DFT results

With HSE06, we obtain for Rb2TcBr6 (Fm-3m) a calculated minimum vertical gap between the valence and conduction bands of 2.59 eV.
With HSE06, we obtain for chalcopyrite MnGeP2 a calculated minimum vertical gap between the valence and conduction bands of 2.38 eV and a mass density of 3.72 g/cm³.
With HSE06, we obtain for rubidium sodium tin selenide (RbNaSnSe2) (Pnma, #62) a calculated minimum vertical gap between the valence and conduction bands of 0.83 eV.
With r²SCAN+U+rVV10, we obtain for cesium cobalt chloride (Cs2Co3Cl8) (Cmmm, #65) a calculated minimum vertical gap between the valence and conduction bands of 2.89 eV.
Calculations on cesium cadmium telluride (Cs2Cd6Te7) (P-3, #147) with HSE06 yield a calculated minimum vertical gap between the valence and conduction bands of 2.07 eV.
With HSE06, we obtain for barium tantalum oxide (BaTa2O6) (P63/mcm, #193) a calculated minimum vertical gap between the valence and conduction bands of 6.09 eV. Experiment gives BaTa2O6 (tetragonal, P4/mbm) a band gap of 3.8 eV.
Calculations on Na5VO4(SO4) (P21, #4) with r2SCAN yield a calculated minimum vertical gap between the valence and conduction bands of 4.45 eV.
With HSE06, we obtain for Rb2CaCdBr6 (Fm-3m) a calculated minimum vertical gap between the valence and conduction bands of 4.27 eV.
With HSE06, we obtain for sodium indium telluride (NaInTe2) (I4/mcm, #140) a calculated minimum vertical gap between the valence and conduction bands of 1.59 eV, a mass density of 5.16 g/cm³ and a formation energy with respect to competing phases of 19 meV per atom.
With r²SCANh, we obtain for NaLiGeF6 (P321, #150) a calculated minimum vertical gap between the valence and conduction bands of 8.65 eV, a mass density of 3.43 g/cm³ and a formation energy with respect to competing phases of 3 meV per atom.
Calculations on BeClF (P21/c, #14) with r²SCANh yield a calculated minimum vertical gap between the valence and conduction bands of 7.99 eV, a mass density of 1.82 g/cm³ and a formation energy with respect to competing phases of 9 meV per atom.
Calculations on rubidium bismuth titanium oxide (RbBiTi2O6) (I4mm, #107) with HSE06 yield a calculated minimum vertical gap between the valence and conduction bands of 4.19 eV.
Calculations on sodium cadmium oxide (Na2CdO2) (Pbcn, #60) with PBEsol yield a calculated minimum vertical gap between the valence and conduction bands of 1.01 eV.
With r²SCANh, we obtain for LuSeF (P21/m, #11) a calculated minimum vertical gap between the valence and conduction bands of 3.18 eV, a mass density of 7.49 g/cm³ and a formation energy with respect to competing phases of 16 meV per atom.
Calculations on barium cadmium fluoride (BaCdF4) (Cmc21, #36) with r²SCAN0 yield a calculated minimum vertical gap between the valence and conduction bands of 7.53 eV, a mass density of 5.32 g/cm³ and a formation energy with respect to competing phases of 35 meV per atom.
With HSE06, we obtain for Na4MgSi2Se6 (C2, #5) a calculated minimum vertical gap between the valence and conduction bands of 3.77 eV. In the lab, it shows a band gap of 2.85 eV (UV-vis-NIR diffuse reflectance).